Task: estimate the hybrid DFT (HSE06) result for CdCl2 (R-3m).
Answer: calculated smallest direct gap 5.068 eV
When it is measured, the band gap is 6.4 eV (single crystal, near-normal-incidence reflectance).

Task: estimate the PW91 result for C1 Li2 N2 (I4/mmm) (pressurized to 9 GPa).
Answer: calculated energy band gap 3.96 eV